Simulation summary

spinel AgIn5S8 by HSE06 -> theoretical band gap 1.00 eV; vs experimental value: AgIn5S8 (alloy, Fd-3m): band gap = 1.84 eV (ellipsometry)
trigonal CaHf4C3Bi2 (P-3m1, #164) by r²SCAN+rVV10 -> formation energy -0.80 eV per atom
orthorhombic CeRhSb (Pnma, #62) by r2SCAN -> magnetic moment 0.00 μB per atom
orthorhombic CsNbB2O6 (Pmn2_1, #31) by r²SCAN+rVV10 -> volume 14.5 Å³ per atom; vs experimental value: volume = 14.58 Å³/atom (diffraction)
tetragonal Li2Nb8Rh7Pt2 (I4/mmm, #139) by r2SCAN -> formation energy -0.48 eV per atom
RaPdTl (C2/m), (10-1) surface by r2SCAN -> surface energy 0.35 J/m²
tetragonal K2MgAs2O7 (P-42_1m, #113) by r2SCAN -> theoretical least direct gap 4.56 eV
monoclinic Au3InBi (Pm, #6) by r²SCAN+rVV10 -> formation energy -0.07 eV per atom
cubic TaON (P2_13, #198) by r2SCAN -> volume 11.0 Å³ per atom; vs experimental value: TaON (P21/c): volume = 10.66 Å³/atom (diffraction)
LuSeF (Pmmn) by r²SCAN+rVV10 -> formation energy -2.98 eV per atom
orthorhombic Pd4PbBi2P (Imm2, #44) by r2SCAN -> formation energy -0.33 eV per atom
trigonal Nb5B8S2 (P-3m1, #164) by r2SCAN -> density 6.02 g/cm³, energy above competing phases 4 meV/atom, cohesive energy 6.70 eV/atom, states at Fermi level 0.22 per eV per atom
orthorhombic BaCaPt2 (Pmmn, #59), (0 0 1) slab by r2SCAN -> surface energy 0.29 J/m²
trigonal Cs2CaMgCl6 (P-3m1, #164) by r²SCAN+rVV10 -> formation energy -2.49 eV per atom
hexagonal BaPd (P6_3/mmc, #194) by PBE -> density 6.36 g/cm³, energy above competing phases -29 meV/atom, cohesive energy 3.36 eV/atom, states at Fermi level 0.22 per eV per atom
ScOs4Al8 (I4/mmm) by r2SCAN -> volume 14.6 Å³ per atom
rhombohedral MgSnCl6 (R-3, #148) by r²SCAN+rVV10 -> density 3.19 g/cm³, cohesive energy 3.19 eV/atom
CaHgO2 (R-3m), (01-12) surface by band alignment in G0W0 (on r²SCAN's bands) -> ionisation energy by G0W0 6.76 eV, electron affinity by G0W0 at the most stable face 2.37 eV
trigonal YSF (P-3m1, #164) by a learned potential, on slabs that it relaxed and DFT didn't -> mean surface energy of the equilibrium shape, from slabs that a learned potential relaxed and DFT didn't 0.90 J/m², share of the equilibrium shape on its main form of face, from slabs that a learned potential relaxed and DFT didn't 47 %, flatness of the equilibrium shape, from slabs that a learned potential relaxed and DFT didn't 1, elongation of the equilibrium shape, from slabs that a learned potential relaxed and DFT didn't 2.17, sphericity of the equilibrium shape, from slabs that a learned potential relaxed and DFT didn't 0.84
tetragonal PrScPt (I4/mmm, #139), species: H2 O2 by r2SCAN -> energy given off on taking up H2 1.99 eV per molecule, mass that the first step takes up as H2 0.32 %, energy given off on taking up O2 12.29 eV per molecule, mass that the first step takes up as O2 2.9 %
TlInF6 (R-3) by r²SCAN+rVV10 -> hole mass in the heaviest direction 3.84 mₑ, holes' distance to the next band at their edge 0.00 eV, electrons' least distance to the next band, among the states near their edge 5.00 eV, holes' least distance to the next band, among the states near their edge 0.00 eV
orthorhombic Ca2InN (Cmcm, #63), (0 4 1) slab by r²SCAN+rVV10 -> surface energy 0.96 J/m²
Sm2PtGe3 (Pmm2) by r2SCAN (remark: 4f moments left out) -> magnetic moment 0.00 μB per atom
alpha-NdB3O6 by r2SCAN -> formation energy -2.96 eV per atom
ScS2 (P-3m1) by PBE -> density 2.65 g/cm³, energy above competing phases 360 meV/atom, cohesive energy 4.67 eV/atom, states at Fermi level 0.85 per eV per atom
orthorhombic AlZrTe (Cmcm, #63) by PBE -> magnetic moment 0.00 μB per atom
H3CO–Si–CH2–Si–H dimers by VASP (PBE, half hole) -> Si 2p shift of the left atom 1.21 eV, Si 2p shift of the right atom 0.47 eV
orthorhombic NdNi2Sb2 (Pnma, #62) by r2SCAN -> density 8.48 g/cm³, energy above competing phases -2 meV/atom, states at Fermi level 0.36 per eV per atom
TiAl3-type Pd3In, (1 0 0) slab by r²SCAN+rVV10 -> surface energy 1.78 J/m²
rhombohedral Tl2YCuCl6 (R3, #146) by r²SCAN+rVV10 -> theoretical band gap 2.43 eV
ZnTe, doped with 10^18.3 cm⁻³ As, grown at 700 °C with anion share 0.25 by VASP (PBEsol) (remark: in holes, at the solubility limit) -> log10 of the doping limit per cm³ 20.12
cubic MgWO4 (F-43m, #216) by rev-vdW-DF2 -> theoretical least direct gap 4.79 eV; vs experimental value: MgWO4 (wolframite, monoclinic, P2/c): band gap = 4.06 eV